Simulation summary

monoclinic Pb4SCl6 (space group Cm); r²SCAN+rVV10; theoretical band gap: 2.66 eV; vs measured: Pb4SCl6 (Pb4SeBr6 type, Imm2): optical gap 2.5 eV (reflection spectra)
Ba8As5Cl (space group I-4); r²SCAN+rVV10; theoretical band gap: 1.34 eV
triclinic ordered AlTe0.5S2.5 (space group P1); G0W0 with spin-orbit coupling; theoretical band gap: 3.02 eV
orthorhombic Zn2GaO2N (space group Cmc2_1); evGW0; theoretical band gap: 3.29 eV
orthorhombic Ca3MoN4 (space group Pmn2_1); hybrid DFT (HSE06); theoretical band gap: 3.75 eV
trigonal AlSiCN (space group P3m1); hybrid DFT (HSE06); theoretical band gap: 4.09 eV
Ag2BiO3 (space group Pnn2); an optimally tuned hybrid with spin-orbit coupling; theoretical band gap: 1.51 eV; vs measured: optical gap 1.25 eV (roughly, at an unstated temperature, by spectroscopic ellipsometry, on a polycrystal)
monoclinic La2O(CN2)2 (space group C2/c); hybrid DFT (HSE06); theoretical band gap: 4.54 eV
rhombohedral CaBi2Te4 (space group R-3m); hybrid DFT (HSE06); theoretical band gap: 1.08 eV
tetragonal Sc2S (space group P4/nmm); DFT (r2SCAN); theoretical band gap: 0.00 eV
Hg3TeI4 (space group I-4m2); r²SCAN+rVV10; theoretical band gap: 0.90 eV
rhombohedral Y4Ti3GeO14 (space group R-3m); an optimally tuned hybrid with spin-orbit coupling; theoretical band gap: 4.99 eV